Formula	Symmetry	Theory	Result	lab value
NiCdF5	No. 15	r2SCAN+U	largest atomic moment 0.91 μB; magnetisation 0.00 T; lead of parallel spins over the best other order -6 meV per magnetic atom	-
Mn2FeSb2	P3m1	r²SCAN	largest atomic moment 3.94 μB; magnetisation 0.00 T; size of the spin polarisation at Fermi level 0.0 %; lead of parallel spins over the best other order -30 meV per magnetic atom	-
Mn2CaN2	No. 71	r²SCAN	largest atomic moment 3.15 μB; magnetisation 0.00 T; lead of parallel spins over the best other order -461.4 meV per magnetic atom	-
SnCo2Th	No. 225	r²SCAN	largest atomic moment 1.36 μB; magnetisation 0.33 T; size of the spin polarisation at Fermi level 0.0 %; lead of parallel spins over the best other order 118 meV per magnetic atom	-
Ti2NbSn	P42/mmc	PBE	largest atomic moment 0.14 μB; magnetisation 0.08 T; size of the spin polarisation at Fermi level 6 %; lead of parallel spins over the best other order 2 meV per magnetic atom	-
CrRbI3	No. 2	r2SCAN+rVV10	largest atomic moment 3.69 μB; magnetisation 0.00 T; lead of parallel spins over the best other order -3.3 meV per magnetic atom	-
NpCuCsTe3	No. 63	r2SCAN+rVV10	largest atomic moment 3.32 μB; magnetisation 0.00 T; lead of parallel spins over the best other order -51 meV per magnetic atom	-
KCrF3 (potassium trifluorochromate(II))	No. 123	r2SCAN+U	largest atomic moment 3.12 μB; magnetisation 0.00 T; lead of parallel spins over the best other order -20 meV per magnetic atom	KCrF3 (monoclinic perovskite (I112/m), C2/m): ordered moment 3.34 μB (for Cr, 10 K, neutron powder diffraction)
EuSi2 (europium disilicide)	No. 164	r²SCAN	largest atomic moment 6.75 μB; magnetisation 0.00 T; size of the spin polarisation at Fermi level 0.0 %; lead of parallel spins over the best other order -20 meV per magnetic atom	-
WMnFeB2	Cmmm	r²SCAN	largest atomic moment 2.63 μB; magnetisation 0.00 T; size of the spin polarisation at Fermi level 0.0 %; lead of parallel spins over the best other order -29.8 meV per magnetic atom	-
FeCo3	Fm-3m	PBE	largest atomic moment 2.68 μB; magnetisation 2.05 T; size of the spin polarisation at Fermi level 77 %; lead of parallel spins over the best other order 101 meV per magnetic atom	-
alpha-manganese(IV) fluoride	-	HSE06	largest atomic moment 2.38 μB; magnetisation 0.00 T; lead of parallel spins over the best other order -2 meV per magnetic atom	-